CaRuIrSi2 (I-4m2) by r2SCAN meta-GGA -> average volume per atom 16.8 Å^3/atom
TiNbSb (I4/mmm) by vdW-DF3-opt2 -> average volume per atom 19.3 Å^3/atom
Ti2SnS5Se (P3m1) by SCAN+rVV10 -> average volume per atom 21.2 Å^3/atom
LiCa2AgI6 (R3) by DFT (PBEsol) -> average volume per atom 34.4 Å^3/atom
HfMoS3Te (P3m1) by rev-vdW-DF2 -> average volume per atom 21.2 Å^3/atom
zinc-blende mercury(II) selenide (F-43m) by optB88-vdW -> average volume per atom 29.4 Å^3/atom [measured: volume 28.15 Å³/atom (diffraction)]
CdPbF6 (R-3) by PET-MAD-S 1.6 (machine-learned potential) -> average volume per atom 15.8 Å^3/atom
Ca2AgZn (P4/mmm) by MS0 -> average volume per atom 25.2 Å^3/atom
MgPt6Pd (Fm-3m) by WC -> average volume per atom 15.0 Å^3/atom
Ti2HfRh3 (P4/mmm) by vdW-DF3-opt1 -> average volume per atom 15.3 Å^3/atom
Ca2ZnNi2 (Immm), under biaxial strain of +0.8% in the (100) plane by OFR2 -> average volume per atom 18.7 Å^3/atom
V4C3 (Cmmm) by r2SCAN+SOC -> average volume per atom 9.9 Å^3/atom
Mg2Rh3In (Cmmm) by HSE06 hybrid DFT -> average volume per atom 15.3 Å^3/atom
Na2YInO4 (P2/m) by r2SCAN+D3(BJ) -> average volume per atom 12.9 Å^3/atom
YSi2NbO8 (I-4) by DFT (PBEsol) -> average volume per atom 9.9 Å^3/atom
SnGe3 (R-3m), +3% uniaxial deformation along [11-20] by r2SCAN meta-GGA -> average volume per atom 26.3 Å^3/atom
PdPtSn2 (Pmn21) by rMS-RPBEl -> average volume per atom 19.3 Å^3/atom
MgCdZn3O5 (Imm2) by PET-MAD-S 1.6 (machine-learned potential) -> average volume per atom 12.6 Å^3/atom
N2SeS2O2 (C2/c) by PET-OMat-S+D3(BJ) (machine-learned potential) -> average volume per atom 17.0 Å^3/atom
NaCl-type magnesium telluride, under an applied pressure of 2 GPa by SCAN -> average volume per atom 25.3 Å^3/atom [measured: MgTe (P63mc) at ambient pressure: volume 33.00 Å³/atom (diffraction)]
Ta2CN (P3m1), under biaxial strain of -3% in the (0001) plane by HSE06 hybrid DFT -> average volume per atom 12.9 Å^3/atom
cubic zirconium(III) nitride, under biaxial strain of -1.5% in the (111) plane by DFT (PBEsol) -> average volume per atom 11.6 Å^3/atom [measured: unstrained ZrN (Fm-3m): volume 11.99 Å³/atom (diffraction)]
Ca4Pt2FeNiN2 (I4/mmm) by MACE-MPA-0 (machine-learned potential) -> average volume per atom 17.6 Å^3/atom
LiPdGa2 (Fm-3m) by AM05 -> average volume per atom 14.0 Å^3/atom [measured: volume 13.87 Å³/atom (diffraction)]
Ba2TiSnO6 (Amm2) by rigid-ion Morse (force field) (remark: doubtful) -> average volume per atom 13.4 Å^3/atom
Rb2MnSnS4 (I-42m) by Hartree-Fock -> average volume per atom 31.2 Å^3/atom
ScAg2Ga2 (I4/mmm) by mBEEF (remark: doubtful: it relaxed to a cell whose proportions differ from the given one's by over 8%) -> average volume per atom 18.5 Å^3/atom
1T-tungsten(IV) sulfide by HSE06+D3(BJ) -> average volume per atom 16.6 Å^3/atom [measured: WS2 (R3m): volume 17.74 Å³/atom (diffraction)]
CaLi2 (Fd-3m) by r2SCAN+SOC -> average volume per atom 28.5 Å^3/atom [measured: volume 28.94 Å³/atom (diffraction)]
rock-salt strontium monoxide by AFQMC -> average volume per atom 17.1 Å^3/atom [measured: volume 14.99 Å³/atom (diffraction)]
cubic indium mononitride by r2SCAN meta-GGA -> average volume per atom 15.6 Å^3/atom [measured: InN (P63mc): volume 15.39 Å³/atom (diffraction)]
Cd2PdPtH8 (C2/m) by DFT (PBEsol) -> average volume per atom 9.5 Å^3/atom